Formula	Symmetry	Case	experiment	Theory	Remark	Result
LaFe2Ge2	I4/mmm	-	-	DFT (PBEsol)	-	bulk modulus B_0 122 GPa
rhombohedral CdPb2As2(0001) slab	R-3m, no. 166	-	-	r2SCAN+rVV10	-	surface energy per unit area 0.31 J/m2
tetragonal PdAu	I41/amd, no. 141	-	-	DFT (r2SCAN)	-	bulk modulus B_0 169 GPa
BiNbO4	Cc	-	BiNbO4 (P-1): band gap 3.36 eV (powder, diffuse reflectance)	DFT (r2SCAN)	-	theoretical smallest direct band-gap energy E_g,dir 3.48 eV
monoclinic Au2SnO4	Pc, no. 7	-	-	r2SCAN+rVV10	-	volume per atom 13.7 A^3/atom
monoclinic AlSi	P21/m, no. 11	-	-	DFT (r2SCAN)	-	volume per atom 18.9 A^3/atom
orthorhombic Co2NiB2(101) slab	Cmmm, no. 65	-	-	DFT (r2SCAN)	-	work function φ 5.12 eV
Cu2AuSn	Pmmn	-	-	DFT (r2SCAN)	-	volume per atom 15.7 A^3/atom
trigonal Sc2TiMnRh2	P-3m1, no. 164	-	-	DFT (r2SCAN)	-	theoretical band gap E_g 0.00 eV
orthorhombic Ba3NiPd5	Imm2, no. 44	-	-	DFT (PBEsol)	-	modulus of elasticity in shear 30 GPa; Young's modulus (Y) 81 GPa
orthorhombic ThFe2B2	Fddd, no. 70	-	-	DFT (r2SCAN)	-	bulk modulus B_0 176 GPa
Nb6Mn6BeSi3As2	P21/m	-	-	DFT (r2SCAN)	-	modulus of elasticity in shear 111 GPa; Young's modulus (Y) 273 GPa
Nb3O	R-3c	(11-23) surface	-	DFT (r2SCAN)	-	work function φ 4.13 eV
antiperovskite Er3InC	-	-	-	DFT (r2SCAN)	-	density 9.20 g/cm³; decomposition energy ΔE_d (compound minus competing phases) -163 meV/atom; density of states at the Fermi energy 0.07 per eV per atom
orthorhombic ScGaSb2	Pmn21, no. 31	-	-	r2SCAN+rVV10	-	formation energy from the elements -0.52 eV atom⁻¹
cubic Th3Ni3Bi4	I-43d, no. 220	-	-	DFT (r2SCAN)	-	volume per atom 23.5 A^3/atom
hexagonal Y3WN5	P63mc, no. 186	-	-	DFT (r2SCAN)	-	formation energy from the elements -1.55 eV atom⁻¹
trigonal In2NbO3	P-3, no. 147	-	-	DFT (r2SCAN)	-	volume per atom 17.5 A^3/atom
Cs2TlNiICl5	I4/mmm	-	-	r2SCAN+rVV10	-	density 4.57 g/cm³; atomisation energy per atom 3.16 eV atom⁻¹
orthorhombic Ti13Ga3B20(010) slab	Pmmm, no. 47	-	-	DFT (r2SCAN)	-	surface energy per unit area 1.67 J/m2
monoclinic KGd4H3Br8	P21/m, no. 11	-	-	DFT (r2SCAN)	the magnetic order is undecided	total magnetic moment per atom 0.00 μB/atom
monoclinic CPN3	C2, no. 5	-	-	r2SCAN+rVV10	-	theoretical smallest direct band-gap energy E_g,dir 2.74 eV
SrLa5Ni2N6	P4/nmm	(001) surface	-	DFT (r2SCAN)	-	surface energy per unit area 0.96 J/m2
w-BN	P63mc	compare: structure	-	LDA against the same structure relaxed again	-	LDA energy relative to the lower-energy structure reported for its trial -44 meV/atom
monoclinic Nb2VTe4(001) slab	P21/m, no. 11	-	-	r2SCAN+rVV10	-	surface energy per unit area 0.60 J/m2
rhombohedral BaHf(BO3)2	R-3c, no. 167	-	-	PBE0	-	theoretical band gap E_g 7.47 eV
orthorhombic CrTi2N3	Immm, no. 71	-	-	DFT (r2SCAN)	-	density 5.65 g/cm³; decomposition energy ΔE_d (compound minus competing phases) 35 meV/atom; atomisation energy per atom 6.08 eV atom⁻¹; density of states at the Fermi energy 0.34 per eV per atom
tetragonal Ca4MgPdSi2	I4/mcm, no. 140	-	-	DFT (PBEsol)	-	bulk modulus B_0 51 GPa
monoclinic Ta7Si	C2/m, no. 12	-	-	DFT (r2SCAN)	-	decomposition energy ΔE_d (compound minus competing phases) 21 meV/atom; density of states at the Fermi energy 0.86 per eV per atom
monoclinic Ga2Te3	Cc, no. 9	-	Ga2Te3 (F-43m): cohesive energy 3.04 eV per atom (heats of formation); Ga2Te3 (zinc blende, F-43m): density 5.57 g/cm³	r2SCAN+rVV10	-	density 5.56 g/cm³; atomisation energy per atom 3.10 eV atom⁻¹
Co3Cu3H2	P-3m1	-	-	DFT (r2SCAN)	-	bulk modulus B_0 171 GPa
monoclinic Sr3Sc3Sb4	Cm, no. 8	-	-	DFT (r2SCAN)	-	volume per atom 31.8 A^3/atom